Calculated properties

GGA-PBEsol run on B1 silver(I) bromide, -0.5% (111) biaxial strain finished: effective mass of electrons = 0.18 mₑ [expt.: unstrained AgBr (Fm-3m): electron mass 0.29 m_e (weighted average over directions)]
PET-MAD-S 1.6 (machine-learned potential) run on Cu in Fm-3m finished: mean atomic volume = 11.5 Å^3/atom [expt.: volume 11.81 Å³/atom (diffraction)]
PET-OMAD-S (machine-learned potential) run on PdAu in R-3m, -1.2% axial strain in the [1-100] direction finished: mean atomic volume = 15.7 Å^3/atom
GGA-PBE run on Ir2Ni2SiGe3 in Pm, +3% (001) biaxial strain finished: average DOS within approximately ±0.2 eV of the Fermi level = 0.312 states/eV per atom
GGA-PBE run on SnSiGe2 in P3m1, -1.5% uniaxial strain along [1-100] finished: mean transverse strain ε_trans = 0.364 %
SevenNet-l3i5 (machine-learned potential) run on InGaPBi in Cm finished: polycrystalline shear modulus in the Voigt-Reuss-Hill approximation = 18.41 GPa, Young's modulus (Voigt–Reuss–Hill average) = 48.76 GPa, ν_H = 0.324, polycrystalline longitudinal sound velocity = 3.443 km s⁻¹, transverse acoustic velocity v_T in polycrystalline form = 1.756 km s⁻¹, θ_D from the mean sound velocity = 189.6 K
revTPSS run on white tin (tin), +2% (001) biaxial strain finished: average DOS within approximately ±0.2 eV of the Fermi level = 0.477 states/eV per atom, ⟨v_F⟩ = 12.84 10⁵ m/s
r²SCAN run on Ti4CN3 in Pm-3m, at 2.5 GPa (remark: without LO-TO splitting) finished: top zone-centre optical mode = 626 cm⁻¹
GGA-PBE run on InGa3Al2P6 in Cm, +2.4% biaxial (100) strain at constant perpendicular cell length finished: avg. NN distance r_NN = 2.419 Å, shortest Al–X distance (X in the first shell) = 2.384 Å, longest Al bond length in the first coordination shell = 2.456 Å
GGA-PBE run on AlBP2 in P3m1 finished: mean atomic volume = 16.1 Å^3/atom
GGA-PBEsol run on Si4C in C2/m finished: shortest C–X distance (X in the first shell) = 1.891 Å, longest C bond length in the first coordination shell = 1.999 Å
HSE06@PBE run on CdZnSe2 in P3m1 finished: calculated minimum direct band gap = 1.579 eV [expt.: CdZnSe2 (alloy, F-43m): band gap 2.1 eV (experimental value quoted from Adachi's 2009 compilation)]
MACE-MPA-0 (machine-learned potential) run on PZT 50/50 in P4/mmm, P4/mmm before relaxation (remark: without LO-TO splitting) finished: top zone-centre optical mode = 749 cm⁻¹
WC run on VW3S8 in Imm2 (remark: doubtful: it includes the strain energy of another functional's geometry) finished: enthalpy of formation = -1.07 eV/atom
PBEsol+D3(BJ)-ATM run on GeSiC2 in P-6m2, uniaxial ε_[0001] = +1%, ε_⊥ = 0 finished: wavenumber of the lowest-lying optical phonon at the Brillouin zone centre (negative if imaginary) = 51.18 cm⁻¹, average electronic part of the relative permittivity = 9.727, polarization-averaged long-wavelength refractive index = 3.119
SevenNet-l3i5 (machine-learned potential) run on FeCoPt6 in P4mm finished: bulk modulus B_0 = 244 GPa